DFT results

## Hg8SSeTe6 (space group Amm2)
PBE+D3(BJ) results
heat of formation: -0.2 eV atom⁻¹

## Tl$_2$AlInSe$_4$ (space group #121)
DFT (r2SCAN) results
heat of formation: -0.8 eV atom⁻¹

## Al$_2$PAs (space group #160), neutral Al vacancy (next to 4 P), 32-atom cell
PBE+D3(BJ) results
remark: doubtful: the cell, or its vacuum, may be too small for this result
net μ$_{spin}$ per cell: 0.997 μB
maximum local spin moment: 0.510 μB

## NiIn$_4$ (110) (space group #68), 8.3 Å film
DFT (PBE) results
average nearest-neighbor distance: 2.547 Å
film thickness t from the outermost nuclear positions: 5.972 Å
shortest nearest-neighbor distance: 2.535 Å

## TaSTe (space group R3m), sheet, 4 layers
r²SCAN+D3(BJ) results
average nearest-neighbor distance: 2.577 Å
height difference Δz between the highest and lowest atoms: 23.08 Å
mean interlayer distance: 6.579 Å

## theta-alumina (space group #12), neutral Li in an interstitial position, 30-atom cell
DFT (PBE) results
largest atomic shift in the host crystal: 0.245 Å

## K2PdAs2 (space group Cmcm)
DFT (PBE) results
theoretical band gap: 0.7 eV

## Sc$_4$AlInN$_6$ (space group #8)
MACE-MPA-0 (machine-learned potential) results
bulk modulus K: 202 GPa

## corundum-type indium oxide
HSE06@PBE results
theoretical band gap: 2.7 eV
measured: band gap 3.0 eV (corundum type, approximate)

## lithium niobate (space group #15)
DFT (PBEsol) results
one-third of the trace of the high-frequency dielectric tensor: 4.296
zero-frequency electronic refractive index (directional average): 2.073
measured: LiNbO3 (R3c): electronic permittivity 4.5 (single crystal, at 1060 nm, square of refractive index at 1.06 um), refractive index 2.29 (at 600 nm)

## carbon (space group #12), neutral vacancy (site 2 of 2), 36-atom cell
rev-vdW-DF2 results
remark: doubtful: the moment doesn't fit the electron count, so bands are partly filled on this k-mesh
net μ$_{spin}$ per cell: 0.885 μB
maximum local spin moment: 0.140 μB

## Fe$_3$Co (010) (space group #71), 5.9 Å film
DFT (PBEsol) results
average nearest-neighbor distance: 2.397 Å
film thickness t from the outermost nuclear positions: 3.954 Å
shortest nearest-neighbor distance: 2.360 Å

## ScZnAlO$_4$ (space group #160), neutral interstitial Zn, 28-atom cell, from the pure elements
DFT-LDA results
remark: doubtful: it includes the strain energy of another functional's geometry
E$_f$: 4.4 eV

## fcc zirconium (001), 6.8 Å film
DFT (r2SCAN) results
average DOS within approximately ±0.2 eV of the Fermi level: 1.882 states/eV per atom

## Al$_4$SiO$_8$ (space group #12), neutral interstitial Al, 26-atom cell, from the pure elements
PBE+D3(BJ) results
remark: doubtful: it includes the strain energy of another functional's geometry
E$_f$: 2.9 eV

## GaAl2P2N (space group Imm2), (100) surface, 5.4 Å film
DFT (PBEsol) results
average nearest-neighbor distance: 2.119 Å
film thickness t from the outermost nuclear positions: 4.336 Å
shortest nearest-neighbor distance: 1.877 Å

## Ti$_3$Sn$_2$Sb$_2$ (001) (space group #12), 5.4 Å film
DFT (PBEsol) results
work function: 4.4 eV

## TiPtSi$_2$ (space group #31)
DFT (PBE) results
remark: doubtful: it includes the strain energy of another functional's geometry
heat of formation: -0.6 eV atom⁻¹

## HfWTe$_8$ (110) (space group #89), 9.3 Å film
DFT (PBE) results
average nearest-neighbor distance: 2.817 Å
film thickness t from the outermost nuclear positions: 8.550 Å
shortest nearest-neighbor distance: 2.756 Å

## Th$_2$Ga (101) (space group #140), 9.1 Å film
r²SCAN+D4 results
average DOS within approximately ±0.2 eV of the Fermi level: 1.057 states/eV per atom

## HfTaSe$_4$ (space group #12)
PBE+D3(BJ) results
average DOS within approximately ±0.2 eV of the Fermi level: 0.346 states/eV per atom

## V$_2$Pt$_5$NiSi$_8$ (space group #6)
DFT-LDA results
remark: doubtful: it includes the strain energy of another functional's geometry
heat of formation: -0.6 eV atom⁻¹

## ZrMoN$_2$ (space group #187)
PET-OMat-S (machine-learned potential) results
VRH shear modulus G: 115.9 GPa
Young's modulus (Voigt–Reuss–Hill average): 303.5 GPa
elastic stiffness constant C$_{11}$: 409.5 GPa
elastic stiffness constant C$_{12}$: 179.8 GPa
elastic stiffness constant C$_{13}$: 193.6 GPa
elastic stiffness constant C$_{33}$: 430.2 GPa

## Sc$_2$GaAlO$_6$ (space group #146), neutral Al vacancy, 40-atom cell, from the pure elements
DFT (PBE) results
E$_f$: 11.3 eV

## 1T-titanium disulfide (space group #164), neutral interstitial S, under +1.5% of biaxial strain in the (0001) plane, 27-atom cell, S-rich
vdW-DF-cx results
remark: doubtful: it includes the strain energy of another functional's geometry
E$_f$: 1.9 eV

## In$_2$Bi (11-20) (space group #194), 8.3 Å film
DFT (PBE) results
remark: doubtful
average DOS within approximately ±0.2 eV of the Fermi level: 0.352 states/eV per atom

## α-tantalum hemicarbide
DFT (PBEsol) results
heat of formation: -0.7 eV atom⁻¹
measured: formation enthalpy -210 kJ/mol, or -0.72 eV/atom (298.15 K)

## AuAg$_9$In$_2$ (space group #65)
DFT (r2SCAN) results
average DOS within approximately ±0.4 eV of the Fermi level: 0.277 states/eV per atom

## GdY$_2$N$_3$ (space group #164)
SevenNet-l3i5+D3(BJ) (machine-learned potential) results
heat of formation: -1.8 eV atom⁻¹

## rutile TiO2 (space group P42/mnm), Cl substituting for O, 1 in 16
DFT (PBEsol) results
remark: doubtful
net μ$_{spin}$ per cell: 0.435 μB
maximum local spin moment: 0.082 μB

## BaTaO3 (space group Pm-3m)
DFT-LDA results
volume: 13 Å³ per atom

## α-bismuth ferrite
vdW-DF-cx results
maximum local spin moment: 3.728 μB
measured: ordered moment 3.9 μB (for Fe, give or take 0.2, including the spin that spreads onto neighbouring oxygen, at 5 K, by inelastic neutron scattering, on a single crystal)